compound & space group & system & functional & theoretical E$_{g}$ [eV] & lab value \\
\hline
1T-TiTe2 & P-3m1 & on the r2SCAN+rVV10 structure & hybrid DFT (HSE06) & 0.0 & band gap 0 eV (metallic, no gap) \\